Benchmark for δ′-NbN

Volume: calculated: vdW-DF 11.14 Å³/atom; DFT (PBE) 10.73 Å³/atom; HSE06 hybrid DFT 10.45 Å³/atom; DFT (PBEsol) 10.44 Å³/atom; revTPSS 10.87 Å³/atom; DFT-LDA 10.34 Å³/atom; WC 10.42 Å³/atom; PW91 10.73 Å³/atom; BLYP 11.15 Å³/atom; r2SCAN+rVV10 10.61 Å³/atom; r2SCAN meta-GGA 10.66 Å³/atom; rSCAN 10.86 Å³/atom; revPBE 10.88 Å³/atom; SevenNet-0 (machine-learned potential) 10.95 Å³/atom | measured: 10.55 Å³/atom (diffraction)
Lattice constant c: calculated: r2SCAN meta-GGA 5.581 Å; DFT (PBEsol) 5.506 Å; DFT-LDA 5.475 Å; DFT (PBE) 5.566 Å | measured: 5.535 Å (δ (NbN II), hexagonal, X-ray powder diffraction); 5.549 Å (δ', anti-NiAs type, 298 K); 5.548 Å (hexagonal)
Lattice constant a: calculated: DFT (PBEsol) 2.958 Å; DFT-LDA 2.891 Å; r2SCAN meta-GGA 2.969 Å; DFT (PBE) 2.982 Å | measured: 2.968 Å (hexagonal); 2.97 Å (δ'); 2.967 Å (diffraction)